DFT results

HfTaC<sub>2</sub> [R-3m]
functional: LDA
lattice constant a: 3.169 Å
lattice constant c: 15.60 Å

In<sub>4</sub>Se<sub>3</sub>S [P3m1], point defect Bi<sub>Se</sub> (site 1 of 3), 1/12 substitution
functional: LDA
remark: doubtful
net spin moment of the cell: 0.330 μB
largest spin moment on one atom: 0.180 μB

WVS₄ [Pmmn], atomically thin sheet, 1 layer
functional: LDA
density of states at the Fermi level: 0.474 states/eV per atom

MgNi<sub>2</sub>AgGe<sub>2</sub> [Pmn2<sub>1</sub>], (100) slab, d<sub>slab</sub> = 8.1 Å
functional: GGA-PBE
surface energy: 1.06 J/m²

SrCaGe [Pnma]
functional: GGA-PBE
energy of formation: -0.60 eV per atom

IrPtAl<sub>3</sub> [P3m1], (11-20) slab, d<sub>slab</sub> = 6.3 Å
functional: GGA-PBE
work function: 4.74 eV

BP [I-4m2], point defect Ge<sub>B</sub>, biaxial ε<sub>∥</sub> = +1.5% on (001), doping level 1/16
functional: GGA-PBE
lattice constant a: 3.264 Å
lattice constant c: 4.584 Å
mean distance from the doped site to its 4 nearest neighbours: 2.246 Å
change in volume per atom: 1.446 %

Li<sub>3</sub>AlGa<sub>2</sub>S<sub>3</sub>Se<sub>3</sub> [Cm], point defect Al<sub>i</sub>[0], 36 atoms per supercell, pure elements as reference
functional: r2SCAN+rVV10
remark: doubtful: this method may have relaxed the cell to another structure than the given one
defect formation energy: 1.31 eV

CoNiSi<sub>4</sub> [R-3m], (11-20) slab, d<sub>slab</sub> = 7.5 Å
functional: AM05
remark: doubtful: it includes the strain energy of another functional's geometry
surface energy: 1.76 J/m²

HfZrN<sub>2</sub> [C2/m], (010) slab, d<sub>slab</sub> = 4.8 Å
functional: GGA-PBE
remark: doubtful: it includes the strain energy of another functional's geometry
surface energy: 2.79 J/m²

GeTiO<sub>4</sub> [Cmmm], (100) slab, d<sub>slab</sub> = 9.7 Å
functional: GGA-PBE
surface energy: 0.58 J/m²

GeBiSbTe₄ [R3m], atomically thin sheet, 2 layers
functional: r2SCAN+rVV10
remark: doubtful: it includes the strain energy of another functional's geometry
cleavage energy: 0.31 J/m²

BaSrRuO<sub>4</sub> [I4mm], (100) slab, d<sub>slab</sub> = 7.8 Å
functional: GGA-PBEsol
work function: 2.85 eV

GaAlO<sub>3</sub> [R32], point defect V<sub>Al</sub>[0], calculated in a cell of 40 atoms
functional: revPBE+D3
theoretical widest gap near the Fermi level: 3.919 eV
theoretical gap between filled and empty levels: 0.000 eV
lab value: GaAlO3 (alloy, R-3c): band gap 6.45 eV (film, XPS energy-loss onset)

hexagonal perovskite CsMgCl<sub>3</sub>, point defect Cu<sub>i</sub>[0], calculated in a cell of 30 atoms
functional: r²SCAN
net spin moment of the cell: 0.999 μB
largest spin moment on one atom: 0.281 μB

HfPdAl [F-43m], (110) surface, 8.7 Å film
functional: LDA
density of states within about 0.2 eV of the Fermi level: 1.071 states/eV per atom

CdZnS2 [P3m1], (11-20) surface, 7.9 Å film
functional: PBE0@PBE
theoretical band gap: 3.95 eV

Ti<sub>2</sub>ZrCN<sub>2</sub> [P3m1]
functional: PET-OMat-S (machine-learned potential)
shear modulus (Hill average): 155.8 GPa
Young's modulus (Hill average): 386.6 GPa
elastic constant C11: 448.5 GPa
elastic constant C12: 141.8 GPa
elastic constant C13: 154.5 GPa
elastic constant C33: 437.6 GPa

Zr<sub>2</sub>Ti<sub>3</sub>N<sub>5</sub> [R-3m]
functional: GGA-PBEsol
lattice constant a: 3.077 Å
lattice constant c: 37.68 Å

tetragonal PbTiO3 [P4mm], neutral H interstitial, 30-atom cell
functional: GGA-PBEsol
remark: doubtful
net spin moment of the cell: 0.333 μB
largest spin moment on one atom: 0.051 μB

HfZrO<sub>4</sub> [P2<sub>1</sub>/c], (001) slab, d<sub>slab</sub> = 10.7 Å
functional: HSE06@PBE
electron affinity: 2.32 eV

3C-SiC [F-43m], (110) surface, 4.6 Å film, hydrogen-capped
functional: SCAN
remark: doubtful: it includes the strain energy of another functional's geometry
surface energy relative to the bulk and H2 molecules: -0.077 J/m²

rock-salt SnP [Fm-3m], (001) slab, d<sub>slab</sub> = 5.6 Å
functional: SevenNet-0 (machine-learned potential)
surface energy: 0.20 J/m²

GaAlAsBi [R3m]
functional: PET-OMAD-S (machine-learned potential)
energy of formation: -0.05 eV per atom

RbSn2AsBr2 [P-6m2], Cl substituting for Br, 1 in 8
functional: GGA-PBE
substitution energy: -0.27 eV

Bi<sub>2</sub>Sb<sub>2</sub>Se<sub>3</sub>Te<sub>3</sub>, nanosheet
functional: GGA-PBEsol
theoretical widest gap near the Fermi level: 0.804 eV
theoretical gap between filled and empty levels: 0.804 eV

Ta<sub>2</sub>WMo [Immm], (010) slab, d<sub>slab</sub> = 9.2 Å
functional: WC
remark: doubtful: it includes the strain energy of another functional's geometry
surface energy: 2.84 J/m²

Pb2SSe [R-3m], (11-20) surface, 4.3 Å film
functional: GGA-PBEsol
electron affinity: 3.10 eV

orthorhombic SrHfO<sub>3</sub> [Pnma]
functional: r2SCANh
theoretical band gap: 5.66 eV
lab value: SrHfO3 (Pnma): band gap 6.1 eV (film, spectroscopic ellipsometry)

NbO<sub>2</sub> [I4<sub>1</sub>/a], point defect V<sub>Nb</sub>[0], calculated in a cell of 24 atoms
functional: GGA-PBE
mean outward shift of the defect site's first shell of neighbours: 0.155 Å
largest shift of a host atom: 0.441 Å

InSbSe<sub>3</sub>, point defect Se<sub>Sb</sub>[0] in a sheet, 20 atoms per supercell, pure elements as reference
functional: r²SCAN
remark: doubtful: it includes the strain energy of another functional's geometry
defect formation energy: 1.61 eV

TaMoN [P4/nmm], point defect C<sub>N</sub>, 1/8 substitution
functional: LDA
density of states within about 0.4 eV of the Fermi level: 0.283 states/eV per atom